Computed values

W2Pt [Fm-3m, cubic] was studied in SevenNet-l3i5 (machine-learned potential) (remark: without LO-TO splitting), where its top optical phonon equals 131 cm⁻¹.

Within DFT-LDA, RuFeTe4 [P2/m] (+1% uniaxial strain along [010]) (remark: without LO-TO splitting) is found to have a top optical phonon of 280 cm⁻¹.

Within PET-OMat-S+D3(BJ) (machine-learned potential), BiSbSeTe2 [R3m, rhombohedral] (remark: without LO-TO splitting) is found to have a top optical phonon of 172 cm⁻¹.

Within DFT (PBE), cubic SrTiO3 (remark: without LO-TO splitting) is found to have a top optical phonon of 510 cm⁻¹. In experiments on it, the highest zone-centre phonon is 546 cm⁻¹ (cubic perovskite, earlier experimental reports).

Within DFT (PBEsol), NaLaZr2O6 [P4/mmm, tetragonal] (remark: without LO-TO splitting) is found to have a top optical phonon of 763 cm⁻¹.

Within DFT (PBEsol), ordered GaP0.5As0.5 [P-4m2, tetragonal] (+0.5% (100) biaxial strain) (remark: without LO-TO splitting) is found to have a top optical phonon of 355 cm⁻¹.

Within DFT (r2SCAN), a sheet of SnSe (+2.4% biaxial strain in its plane) (remark: without LO-TO splitting) is found to have a top optical phonon of 210 cm⁻¹.

Within PET-OMat-S (machine-learned potential), Ta2ZnSi [Pmmm] (on the lattice of Ta2ZnGe) (remark: without LO-TO splitting) is found to have a top optical phonon of 280 cm⁻¹.

Within MACE-MPA-0 (machine-learned potential), La2CoTiO6 [P4/mmm, tetragonal] (remark: without LO-TO splitting) is found to have a top optical phonon of 607 cm⁻¹.

3C-SiC (uniaxial [110] strain of +3%) was studied in SevenNet-l3i5 (machine-learned potential) (remark: without LO-TO splitting), where its top optical phonon equals 692 cm⁻¹. In experiments on unstrained SiC (3C (zinc blende), F-43m), the highest zone-centre phonon is 797.5 cm⁻¹ (292 K, FTIR reflectance).

Within DFT (r2SCAN), B20 RuSi (+1.5% (001) biaxial strain) (remark: without LO-TO splitting) is found to have a top optical phonon of 441 cm⁻¹.

tetragonal LaC2 [I4/mmm, tetragonal] (uniaxial [001] strain of +0.8%) was studied in DFT (PBEsol) (remark: without LO-TO splitting), where its top optical phonon equals 1647 cm⁻¹.

RbN2 [I4/mmm] (-0.75% biaxial strain in the (100) plane) was studied in DFT (r2SCAN) (remark: without LO-TO splitting), where its top optical phonon equals 2008 cm⁻¹.

SnSi2O6 [C2/c] (+1% biaxial strain in the (100) plane) was studied in DFT (PBEsol) (remark: without LO-TO splitting), where its top optical phonon equals 1078 cm⁻¹.

Within TPSS, PdAl2 [Fm-3m, cubic] (remark: without LO-TO splitting) is found to have a top optical phonon of 279 cm⁻¹.

Within DFT (PBEsol), ordered GaP0.25As0.75 [Amm2, orthorhombic] (-1.5% (001) biaxial strain) (remark: without LO-TO splitting) is found to have a top optical phonon of 347 cm⁻¹.

Within DFT (PBE), a sheet of YZrCl2 (+3.6% biaxial strain in its plane) (remark: without LO-TO splitting) is found to have a top optical phonon of 276 cm⁻¹.

LiScSTe [Pmm2, orthorhombic] (-1% (001) biaxial strain) was studied in PET-OMat-S (machine-learned potential) (remark: without LO-TO splitting), where its top optical phonon equals 402 cm⁻¹.

Pb2SnTiO6 [I4mm, tetragonal] was studied in DFT (PBEsol) (remark: without LO-TO splitting), where its top optical phonon equals 780 cm⁻¹.

InTe [P63/mmc] (+1.6% uniaxial strain along [11-20]) was studied in CHGNet 0.3.0+D3(BJ) (machine-learned potential) (remark: without LO-TO splitting), where its top optical phonon equals 175 cm⁻¹.

CdTeMoO6 [P-421m] (+1% biaxial strain in the (001) plane) was studied in PET-MAD-S 1.6+D3(BJ) (machine-learned potential) (remark: without LO-TO splitting), where its top optical phonon equals 938 cm⁻¹.

Within SevenNet-0 (machine-learned potential), Ba3HfF10 [Pmmm] (remark: without LO-TO splitting) is found to have a top optical phonon of 521 cm⁻¹.

MoTiN2 [P-6m2] was studied in DFT (PBE) (remark: without LO-TO splitting), where its top optical phonon equals 585 cm⁻¹.

Within DFT (PBE), Rb3K3Ag2O2 [P-4m2, tetragonal] (remark: without LO-TO splitting) is found to have a top optical phonon of 260 cm⁻¹.